Crystal; Space group; Case; Functional; Result; experiment
BiSb3Te6; -; freestanding sheet; PBE; ionization potential (IP) 4.93 eV; -
rock-salt PbSe; Fm-3m; (110) surface, 10.7 Å film; RPBE; ionization potential (IP) 4.22 eV; -
Sc3Y2InAl3N9; P31m, no. 157; -; PBEsol; formation energy -1.44 eV/atom; -
In3GaTeSe3; P3m1; neutral Se vacancy (site 3 of 3), 32-atom cell; PBE+D3(BJ); "calculated largest spacing between adjacent energy levels near the Fermi level 0.263 eV; calculated HOMO-LUMO gap 0.263 eV"; -
FeCo3; C2/c; (001) surface, 8.1 Å film; PBEsol; electron work function 5.17 eV; -
rutile TiO2(100); P42/mnm, no. 136; film thickness 4.6 Å; PBEsol; ionization potential (IP) 8.01 eV; TiO2 (P42/mnm): ionisation energy = 7.67 eV (single crystal, (110) face, UPS work function plus XPS valence-band edge)
Fe2CoNi; P4/mmm, no. 123; -; PET-OMat-S (machine-learned potential); "GH 57.27 GPa; aggregate Young's modulus Y (VRH) 152.7 GPa; elastic modulus C11 263.3 GPa; elastic modulus C12 43.78 GPa; elastic modulus C13 138.1 GPa; elastic modulus C33 211.0 GPa"; -
ordered Hf0.5Ti0.5NiSn(110); Pmn21, no. 31; film thickness 11.5 Å; PBE; surface energy 1.99 J/m^2; -
wurtzite GaN(10-10); -; film thickness 11.0 Å; r2SCAN; ionization potential (IP) 5.95 eV; "GaN (P63mc): ionisation energy = 7.5 eV (p-type; sum of electron affinity and band gap)"
InVO3; Pnma; (001) surface, 10.4 Å film; r2SCAN; "DOS near EF (about ±0.2 eV) 0.282 states/eV per atom; spin polarisation near the Fermi level 100 %; maximum site-projected spin moment 1.280 Bohr magnetons"; -
Pd3PtGeSi3; Pm, no. 6; -; PBEsol; "DOS near EF (about ±0.4 eV) 0.264 states/eV per atom; energy of mixing ΔE_mix (reference states: Pt4GeSi3 and Pd4GeSi3, both in space group Pm) -7.356 meV atom⁻¹"; -
ordered Hf0.5Zr0.5SeTe; P2/m, no. 10; freestanding sheet, 2-layer slab; PBE+D3(BJ); cleaving energy 0.50 J/m^2; -
ordered Cd0.25Mg0.5Zn0.25Te; Pm, no. 6; -; LDA; mean atomic volume 31.7 Å3/atom; -
ordered Sn1.5Ge1.5N4; Pm, no. 6; neutral Ge monovacancy (site 1 of 3), periodic cell with 28 atoms; PBEsol; "mean outward relaxation of the nearest neighbours around the defect 0.033 Å; largest displacement of a host atom 0.458 Å"; -
SnSi5Ge6; Pmm2; Bi substituting for Ge (site 4 of 4), 1 in 12; PBEsol; "lattice parameter along the a axis 3.990 Å; length of lattice vector b 12.31 Å; c lattice constant 5.604 Å; average distance from the impurity site to the 4 nearest atoms 2.762 Å; relative variation of the volume per atom 2.997 %"; -
Si2N2O(110); Cmc21, no. 36; film thickness 9.4 Å; PET-OMAD-S (machine-learned potential); surface energy 1.92 J/m^2; -